DFT results

According to WC, NiAs-type TiS has a volume of 14.5 Å³/atom. Experimentally, it has a volume of 15.18 Å³/atom (diffraction).
At the DFT-PBEsol level, La4PSe3 in Pm-3m shows a calculated band gap of 0.00 eV.
According to DFT-PBEsol, Ni3Y2S2 in No. 166 has an elastic constant C44 of 57.31 GPa, a Poisson's ratio (Hill average) of 0.300, a longitudinal speed of sound in a polycrystal of 4.963 km/s, a transverse speed of sound in a polycrystal of 2.654 km/s and an elastic Debye temperature of 347.7 K.
According to DFT-PBEsol, Li4H3Cl in No. 221 has a mean electronic relative permittivity of 3.759, a long-wavelength refractive index (mean over directions) of 1.939 and a birefringence (extraordinary less ordinary index) of 0.000.
At the DFT (r2SCAN) level, Hf2ZrC2N in No. 156 shows an elastic constant C33 of 498.2 GPa, an elastic constant C44 of 197.1 GPa, a Drude plasma energy (mean over directions) of 5.369 eV, a Drude plasma energy (in the basal plane) of 5.839 eV, a Drude plasma energy (along c) of 4.277 eV and a resistivity times mean free path, ρλ (mean over directions) of 16.11 10⁻¹⁶ Ω m².
At the DFT (r2SCAN) level, zinc blende Si0.5Ge0.5 (-2.4% equibiaxial strain in (001), other strain components zero) shows an energy relative to the unstrained cell of 16.83 meV/atom and a mean in-plane stress, positive in tension of -5.484 GPa.
At the PBE0 level, K2S in No. 225 shows a calculated smallest direct gap of 4.340 eV.
At the PW91 level, VW3 in No. 225 shows a density of states within about 0.4 eV of the Fermi level of 0.466 states/eV per atom and an energy of mixing from V and W in the Im-3m structure of -89.08 meV/atom.
According to DFT-PBEsol, alpha-Sn (remark: without LO-TO splitting) has a highest zone-center phonon of 181 cm-1. In experiments on Sn (diamond cubic (alpha-Sn), Fd-3m), the highest zone-centre phonon is 198 cm⁻¹ (film, 300 K, Raman spectroscopy).
According to DFT-PBEsol, hexagonal Li3P in No. 194 (remark: without LO-TO splitting) has a highest zone-center phonon of 489 cm-1.
According to HSE06@PBE, defect chalcopyrite HgAl2S4 has a calculated smallest direct gap of 3.290 eV.
At the DFT (r2SCAN) level, AlB2-type ZrB2 in No. 191 shows a density of states within about 0.2 eV of the Fermi level of 0.096 states/eV per atom, a Drude plasma energy (mean over directions) of 4.513 eV, a Drude plasma energy (in the basal plane) of 4.565 eV, a Drude plasma energy (along c) of 4.406 eV, a resistivity times mean free path, ρλ (mean over directions) of 23.12 10⁻¹⁶ Ω m² and a resistivity times mean free path, ρλ (in the basal plane) of 22.52 10⁻¹⁶ Ω m².
According to DFT-PBEsol, B4C3 in No. 166 has a calculated band gap of 0.87 eV.
At the DFT (r2SCAN) level, hcp Re (-1.2% biaxial strain parallel to (0001)) shows a volume of 14.4 Å³/atom. In the lab, unstrained Re (P63/mmc) shows a volume of 14.71 Å³/atom (diffraction).
According to DFT-PBEsol, AlPO4 in No. 82 (pressurized to 12 GPa) has a density of 3.186 g/cm³, a mean distance to the nearest neighbour of 1.568 Å, a shortest distance from O to its first shell of neighbours of 1.533 Å, a longest distance from O to its first shell of neighbours of 1.533 Å and a change in volume of -32.84 %. Experiment gives AlPO4 (hexagonal, P3121) at ambient pressure a density of 2.59 g/cm³ (298 K).
According to DFT-PBE, rock salt ScP in No. 225 has a density of states within about 0.2 eV of the Fermi level of 0.126 states/eV per atom.
At the MS2 level, cristobalite-type BAsO4 in No. 82 (pressurized to 9 GPa) shows a hole mass (harmonic mean over directions) of 2.709 m_e.
At the DFT (r2SCAN) level, AuI in No. 216 (remark: doubtful) shows a volume of 33.6 Å³/atom. Experiment gives AuI (P42/ncm) a volume of 32.48 Å³/atom (diffraction).
At the MACE-MPA-0 (machine-learned potential) level, β-brass (ZnCu) in No. 221 shows a shear modulus (Hill average) of 33.88 GPa, a Young's modulus (Hill average) of 92.33 GPa, an elastic constant C11 of 120.7 GPa, an elastic constant C12 of 107.4 GPa, an elastic constant C44 of 83.71 GPa and a Poisson's ratio (Hill average) of 0.362. Experimentally, it has a shear modulus of 36.9 GPa (298 K, Hill average of single-crystal elastic constants, ultrasonic), a C11 of 129 GPa (B2, single crystal, 298 K), a C12 of 109.7 GPa (single crystal), a C44 of 82.4 GPa (bcc, single crystal, ordered) and a Poisson's ratio of 0.356 (298 K, adiabatic, Hill average of single-crystal elastic constants, ultrasonic). Experimentally, ZnCu (bcc) has a Young's modulus of 98.067 GPa (polycrystal).
At the GW (G0W0@PBE) level, YAlN2 in No. 156 shows a calculated smallest direct gap of 3.410 eV.
At the PW91 level, GaAl2AsSb2 in No. 119 shows a formation energy of -0.28 eV/atom.
At the DFT-PBEsol level, Ti3NbC4 in No. 221 shows a density of states within about 0.4 eV of the Fermi level of 0.249 states/eV per atom, a shear modulus (Hill average) of 202.6 GPa, a Young's modulus (Hill average) of 490.4 GPa, a highest zone-centre vibration of the computed cell of 631.7 cm⁻¹, an energy of mixing from TiC and NbC in the Fm-3m structure of -30.90 meV/atom and a Poisson's ratio (Hill average) of 0.211. In experiments on Ti0.75Nb0.25C (alloy, Fm-3m), the Young's modulus is 497 GPa (nanoindentation).
At the DFT-PBEsol level, hcp Y in No. 194 (pressurized to 3 GPa) shows a resistivity at 300 K of 53.2 μΩ cm. In the lab, Y (hcp, P63/mmc) at ambient pressure shows a resistivity of 59.6 μΩ cm (298 K).
At the AM05 level, face-centered cubic Li shows a volume of 20.1 Å³/atom. Experiment gives it a volume of 21.35 Å³/atom (diffraction).
At the DFT-PBEsol level, Mg8Pb3Ge in No. 221 shows a formation energy of -0.13 eV/atom.
According to DFT (r2SCAN), NaCl-type MgSe has an electron effective mass of 0.30 m_e.
According to DFT-PBEsol, hcp Zn (uniaxially strained by +1.2% along [11-20]) (remark: doubtful: the k-mesh, or the interpolation on it, may be too coarse) has a lattice constant c of 4.636 Å, a density of 7.701 g/cm³, a mean distance to the nearest neighbour of 2.641 Å, a shortest distance from Zn to its first shell of neighbours of 2.641 Å, a longest distance from Zn to its first shell of neighbours of 2.782 Å and a mean transverse strain of -0.282 %. When unstrained Zn (P63/mmc) is measured, a = 2.66, c = 4.93 Å. When unstrained Zn (distorted hcp, P63/mmc) is measured, the density is 7.14 g/cm³ (298 K).
According to PBE+D3, MgO has a volume of 9.4 Å³/atom. In experiments on it, the volume is 9.34 Å³/atom (diffraction).
At the DFT (r2SCAN) level, W2IrPt in No. 25 shows a formation energy of -0.28 eV/atom.
According to DFT-PBEsol, WSiC2 in R3m has a calculated band gap of 0.00 eV.
At the DFT-PBEsol level, L10 TiAl shows a formation energy of -0.41 eV/atom. When it is measured, the formation enthalpy is -72.7 kJ/mol.
At the DFT (r2SCAN) level, NiAs-type SnCu in No. 194 (uniaxially strained by +2% along [0001]) shows a resistivity from phonons at 300 K (in the basal plane) of 5.653 μΩ cm, a resistivity from phonons at 300 K (along c) of 7.439 μΩ cm, an electron-phonon coupling constant λ of 0.356 and an electrons' mean free path at 300 K of 15.61 nm.